First-principles data

- Cs2S (#164): HSE06+D3 theoretical E_gap 2.87 eV
- Bi2CsF7 (#15): r2SCAN meta-GGA magnetization M 0.00 μ_B/atom
- Ac2O2Te (I4/mmm): HSE06 hybrid DFT theoretical E_gap 2.96 eV
- Th3C2N (P-3m1), (01-12) surface: r2SCAN meta-GGA work function 2.16 eV
- PbSO4 (#88): r2SCAN meta-GGA hole self-trapping energy 0.70 eV, energy of the self-trapped hole level above the valence band maximum 2.15 eV
- K2SiAs2 (#72): r2SCAN+rVV10 theoretical E_gap 1.30 eV
- rutile SnO2 (#136), (110) face: band alignment in G0W0 (on r2SCAN's bands) IP (G0W0) 9.60 eV, depth of the G0W0 conduction band minimum below the vacuum level at the most stable surface 6.20 eV; vs experiment: SnO2 (P42/mnm): ionisation energy 7.9 eV, electron affinity 4.8 eV
- Li2PbZnO4 (I-4), (110) surface: r2SCAN+rVV10 surface energy 1.40 J/m2
- Be2SiO4 (#122), (110) face, alternative slab cut: r2SCAN meta-GGA surface energy 3.27 J/m2
- AlMoTi2 (#123): r2SCAN meta-GGA formation enthalpy -0.36 eV per atom
- CAN-type AlPO4 at 440 K and 3 bar: PBE-D3(BJ) energy ΔE above the quartz-type phase 10.4 kJ/mol per T
- HfSrO3 (#62): G₀W₀@r2SCAN minimum direct G0W0 band gap (r2SCAN starting point) 6.56 eV, G₀W₀/r²SCAN gap difference Eg(direct) − Eg(fundamental) 0.04 eV; vs experiment: HfSrO3 (Pnma): band gap 6.1 eV (film, spectroscopic ellipsometry)